Calculated properties

With DFT (r2SCAN), we obtain for orthorhombic Sn3ZnZr5 [Pnma] a bulk modulus of 110 GPa.

With DFT (r2SCAN), we obtain for rhombohedral GaZn3Ni12N3 [R-3m] a bulk modulus of 209 GPa.

Calculations on tetragonal Sc4AsS3 [I4/mmm] with r²SCAN+rVV10 yield a bulk modulus of 104 GPa.

Calculations on monoclinic Ga5GeBiAs3 [Cm] with DFT (r2SCAN) yield a bulk modulus of 61 GPa.

Calculations on monoclinic InPd2Sr2 [C2/c] with r²SCAN+rVV10 yield a bulk modulus of 58 GPa.

With DFT (r2SCAN), we obtain for rhombohedral NiRe7Si8 [R3] a bulk modulus of 253 GPa.

With r²SCAN+U, we obtain for monoclinic Co8CuCa11Ge12O48 [C2] a bulk modulus of 143 GPa.

Calculations on orthorhombic VSbO5 [P2_12_12_1] with r²SCAN+rVV10 yield a bulk modulus of 50 GPa.

Calculations on monoclinic Nb2Na4SbAsO12 [C2] with DFT (r2SCAN) yield a bulk modulus of 118 GPa.

With DFT (r2SCAN), we obtain for orthorhombic MoNb5C6 [Cmcm] a bulk modulus of 318 GPa.

Calculations on rhombohedral Be3Hf2Ca [R-3m] with DFT (r2SCAN) yield a bulk modulus of 58 GPa.

With DFT (r2SCAN), we obtain for cubic Bi6Sr4O19 [I23] a bulk modulus of 54 GPa.

Calculations on tetragonal V15HfO40 [I4] with r²SCAN+U yield a bulk modulus of 33 GPa.

Calculations on ScAlSe3 [C2/m] with DFT (r2SCAN) yield a bulk modulus of 61 GPa.

Calculations on monoclinic Ir4Si3As2Te3 [Pc] with r²SCAN+rVV10 yield a bulk modulus of 156 GPa.

With r²SCAN+D4, we obtain for PtSe4 [P21/c] a bulk modulus of 36 GPa.

Calculations on Rb2Ba22Si8O39 [P4/m] with DFT (r2SCAN) yield a bulk modulus of 75 GPa.

Calculations on Bi4O7 [P-1] with DFT (r2SCAN) yield a bulk modulus of 80 GPa. When it is measured, the bulk modulus is 101 GPa (synchrotron powder XRD in a diamond anvil cell).

Calculations on tetragonal In2HgSe4 [I-42m] with r²SCAN+rVV10 yield a bulk modulus of 36 GPa.

With DFT (r2SCAN), we obtain for NbRh3Ga2 [P4/nmm] a bulk modulus of 222 GPa.

With DFT (r2SCAN), we obtain for tetragonal Ga2ZnZr [I4/mmm] a bulk modulus of 106 GPa.

Calculations on triclinic Bi15GdTe16Se16 [P1] with r²SCAN+rVV10 yield a bulk modulus of 31 GPa.

With DFT (r2SCAN), we obtain for orthorhombic NiSmGe [Pnma] a bulk modulus of 99 GPa.

With DFT (r2SCAN), we obtain for C40 Sn2Hf a bulk modulus of 102 GPa.

Calculations on hexagonal Sn4Au3Mn [P6_3mc] with DFT (r2SCAN) yield a bulk modulus of 82 GPa.

With r²SCAN+rVV10, we obtain for monoclinic Sb2Se3 [P2_1/c] a bulk modulus of 20 GPa. When Sb2Se3 (Pnma) is measured, the bulk modulus is 30 GPa (powder, pressure-volume equation of state).

With DFT (r2SCAN), we obtain for BaSr3Te2Se2 [R-3m] a bulk modulus of 38 GPa.

With DFT (r2SCAN), we obtain for orthorhombic NiCoAs2 [Pmma] a bulk modulus of 141 GPa.

With DFT (r2SCAN), we obtain for monoclinic PrSr2SbO6 [P2_1/c] a bulk modulus of 134 GPa.

With r²SCAN+rVV10, we obtain for cubic SnZnRu2 [Fm-3m] a bulk modulus of 210 GPa.

Calculations on rhombohedral Zr6AcLa7N14 [R-3] with DFT (r2SCAN) yield a bulk modulus of 170 GPa.

With r²SCAN+rVV10, we obtain for Bi4Te3Se3 [R3m] a bulk modulus of 31 GPa.